Calculated properties

- monoclinic Cs6Zn2O5 (Cm): DFT (r2SCAN) volume 25.8 Å³ per atom
- monoclinic RbHo3Al10C10 (P2_1/m): DFT (r2SCAN) volume 13.1 Å³ per atom
- purple gold (AuAl2): DFT (PBE) volume 18.6 Å³ per atom; vs expt.: volume 18.00 Å³/atom (diffraction)
- cubic Li2PtAs (F-43m): DFT (r2SCAN) volume 13.7 Å³ per atom
- orthorhombic BaSn2IF5 (Pmma): r2SCAN+rVV10 volume 19.9 Å³ per atom
- orthorhombic DyRe2SiC (Cmcm): DFT (r2SCAN) volume 15.4 Å³ per atom
- orthorhombic Au3PS4 (Pmn2_1): DFT (PBE) volume 27.3 Å³ per atom
- rhombohedral Ni3B12S8 (R-3m): DFT (r2SCAN) volume 12.3 Å³ per atom
- cubic zinc polonide (F-43m): HSE06+D3 volume 30.4 Å³ per atom; vs expt.: volume 31.39 Å³/atom (diffraction)
- orthorhombic Li2MgO2 (I2_12_12_1): DFT (r2SCAN) volume 9.9 Å³ per atom
- ZrCoAs (Pnma): DFT (r2SCAN) volume 15.0 Å³ per atom
- orthorhombic CsMgPt5Bi2 (Amm2): r2SCAN+rVV10 volume 23.7 Å³ per atom